Simulation summary

Crystal & Space group & Case & Method & Remark & Result & measured \\
\hline
orthorhombic Fe₃IrPt₃Ni₅ & Pmmm & - & r²SCAN & - & density of states N(E) averaged over approximately E_F ± 0.4 eV 0.704 states/eV per atom; spin polarization near E_F -36.48 %; maximum spin magnetic moment on a single atom 3.313 μ_B & - \\
As2AlB3N6 & P3m1 & at 1 GPa & r2SCAN+D3(BJ) & - & ΔV/V_0 -2.188 % & - \\
rhombohedral YAlN₂ & R3̄m & at a pressure of 12 GPa & PET-MAD-S 1.6 (machine-learned potential) & - & atomic volume 11 A^3/atom & - \\
wurtzite InP & - & - & PBEsol & - & lowest ω_opt(Γ) (< 0 if imaginary) 51.89 cm-1 & - \\
tetragonal La₂ZnSnO₆ & P4/mmm & - & PBEsol & - & ρ_calc 7.207 g/cm³; ⟨d_NN⟩ 2.128 Å; a-axis length 3.981 Å; length of lattice vector c 8.111 Å; average distance from the Sn site to its 2 nearest neighbors 1.990 Å & - \\
monoclinic Ni₄SiPd₃ & Pm & lattice parameters set to Ni₄SiGe₃ values & PBE & - & density of states N(E) averaged over approximately E_F ± 0.2 eV 1.159 states/eV per atom; spin polarization near E_F -27.94 %; maximum spin magnetic moment on a single atom 0.415 μ_B & - \\
BaSrZr2O6 & P4/mmm & +0.8% uniaxial strain along [001] & r²SCAN & - & electron effective mass m* 0.52 m_0 & - \\
trigonal Se & P3₁21 & under biaxial strain of -1.6% in the (0001) plane & PBE+D3(BJ) & - & relative change in the (0001) interplanar spacing 0.904 % & - \\
vacancy-ordered double perovskite Cs₂SnCl₆ & Fm3̄m & under biaxial strain of -1.5% in the (001) plane & HSE06@PBE & - & calculated E_g 3.9 eV & unstrained Cs2SnCl6 (cubic vacancy-ordered double perovskite, Fm-3m): optical gap 3.97 eV (powder, UV-visible reflectance/absorption) \\
tetragonal BaSrTi₂O₆ & P4mm & uniaxial [110] strain of -1.6% & PBEsol & - & atomic volume 12 A^3/atom & - \\
InBP2 & R3m & -3.6% biaxial strain in the (0001) plane & PET-OMAD-S (machine-learned potential) & - & strain energy 19.95 meV per atom; direction-averaged in-plane stress σ_ip (positive for tension) -4.693 GPa & - \\
Li2PbO2 & C2/c & - & revPBE & - & calculated E_g (direct) 2.590 eV & - \\
antiperovskite La₃InN & Pm3̄m & - & PBE & - & density of states N(E) averaged over approximately E_F ± 0.2 eV 0.503 states/eV per atom & - \\
tetragonal K₃Cd₂Cl₇ & I4/mmm & - & PBE & - & atomic volume 30 A^3/atom & - \\
defect chalcopyrite HgGa2Se4 & I-4 & - & LDA & - & orientationally averaged effective hole mass (harmonic average) 0.192 m_0 & - \\
TaW3S7Se & P3m1 & +1.5% biaxial strain in the (0001) plane & rev-vdW-DF2 & - & density of states N(E) averaged over approximately E_F ± 0.4 eV 0.179 states/eV per atom; strain energy 7.317 meV per atom; direction-averaged in-plane stress σ_ip (positive for tension) 4.004 GPa & - \\
TiAl & P4/nmm & - & WC & - & atomic volume 16 A^3/atom & - \\
monoclinic Y₂Sc₂GaN₅ & C2/m & lattice parameters set to Y₂Sc₂InN₅ values & PBE & - & electron effective mass m* 0.34 m_0 & - \\
TaRu & P4/mmm & - & r²SCAN & - & atomic volume 16 A^3/atom & volume 15.96 Å³/atom (diffraction) \\
monoclinic Sb₄S₄BrI₃ & Pm & uniaxial [001] strain of -0.5% & HSE06@PBE & - & calculated E_g (direct) 2.160 eV & - \\
hexagonal Co₄C₂AsCl & P6̄m2 & - & LDA & - & density of states N(E) averaged over approximately E_F ± 0.2 eV 0.449 states/eV per atom & - \\
orthorhombic HfTiN & Pmn2₁ & under biaxial strain of +2.4% in the (010) plane & PET-OMAD-S (machine-learned potential) & - & strain energy 10.74 meV per atom; direction-averaged in-plane stress σ_ip (positive for tension) 0.918 GPa & - \\
Zr5HfCN5 & P3m1 & +3% uniaxial strain along [1-100], other dimensions held & PBEsol & - & density of states N(E) averaged over approximately E_F ± 0.4 eV 0.303 states/eV per atom; strain energy 14.52 meV per atom; uniaxial tensile stress (negative in compression) 13.09 GPa & - \\
trigonal Au₂BiScO₄ & P3̄m1 & under biaxial strain of +1.5% in the (0001) plane & r²SCAN & - & a-axis length 3.492 Å; ρ_calc 9.084 g/cm³; ⟨d_NN⟩ 2.088 Å; shortest bond length from Sc to its first coordination sphere 2.203 Å; maximum first-shell bond length around scandium 2.203 Å; relative change in the (0001) interplanar spacing -1.116 % & - \\
cubic TmYAg₂ & Fm3̄m & under biaxial strain of -0.75% in the (111) plane & PBE & - & density of states N(E) averaged over approximately E_F ± 0.2 eV 2.350 states/eV per atom; mean Fermi speed 1.587 10⁵ m/s; spin polarization near E_F -72.79 %; maximum spin magnetic moment on a single atom 1.328 μ_B; strain energy 0.998 meV per atom; direction-averaged in-plane stress σ_ip (positive for tension) -0.829 GPa & - \\
CuAu-ordered Ga₀.₅Al₀.₅N & - & (110) in-plane biaxial strain of +3%, no out-of-plane cell relaxation & GW (G₀W₀@PBE) & - & calculated E_g 3.4 eV & - \\
orthorhombic MnNiSSe & Pmc2₁ & uniaxial [100] strain of +1% & RPBE & - & net magnetic moment μ 0.8 μB/atom & - \\
SnGe3Te4 & Pm & - & LDA & doubtful: the gap is so narrow that the bands may be crossed or inverted & calculated E_g 0.1 eV & - \\
rhombohedral AgGaSn₂O₆ & R3 & - & SevenNet-0 (machine-learned potential) & without LO-TO splitting & top zone-centre optical mode 632 cm-1 & - \\
ZrCd2 & P63/mmc & on the lattice of TiCd2 & PBEsol & - & ⟨d_NN⟩ 2.855 Å; average distance from the Zr site to its 16 nearest neighbors 3.245 Å & - \\
LiCo2 & P63/mmc & spins ferromagnetic & r²SCAN & - & density of states N(E) averaged over approximately E_F ± 0.4 eV 0.692 states/eV per atom; spin polarization near E_F -64.99 %; maximum spin magnetic moment on a single atom 1.834 μ_B & - \\
tetragonal Ba₂TiPbO₆ & P4/mmm & at a pressure of 10 GPa & PBE & - & a-axis length 4.102 Å; length of lattice vector c 8.150 Å; ρ_calc 7.578 g/cm³; ⟨d_NN⟩ 2.158 Å; shortest bond length from O to its first coordination sphere 1.897 Å; maximum first-shell bond length around oxygen 2.051 Å & - \\